Calculated properties

We ran mBJ on CdZnS2 [P3m1] (+2.4% (0001) biaxial strain) and found that its computed band gap is 2.9 eV.

When Mg2GeO4 [P-3m1] is calculated with HSE06@PBE, the computed band gap is 5.4 eV. In experiments on Mg2GeO4 (spinel, Fd-3m), the optical gap is 5.1 eV (film, spectroscopic ellipsometry).

When CsCl-type LuCd [Pm-3m] is calculated with DFT (PBEsol), the computed band gap is 0.0 eV.

When rock-salt CaS (uniaxially strained by +1% along [001]) is calculated with revPBE, the computed band gap is 2.5 eV. In experiments on unstrained CaS (Fm-3m), the band gap is 4.41 eV.

When NbMoCo4 [F-43m] is calculated with DFT-LDA, the computed band gap is 0.0 eV.

We ran DFT (PBE) on Cs2PtCl6 [Fm-3m] (uniaxially strained by -0.75% along [001]) and found that its computed band gap is 2.0 eV. Experimentally, unstrained Cs2PtCl6 (Fm-3m) has an optical gap of 2.16 eV (powder).

We ran LAK on W2Mo2GeSi7 [P4mm] and found that its computed band gap is 0.0 eV.

We ran PW91 on CsLi3S2 [P-3m1] (+1% (0001) biaxial strain) and found that its computed band gap is 2.7 eV.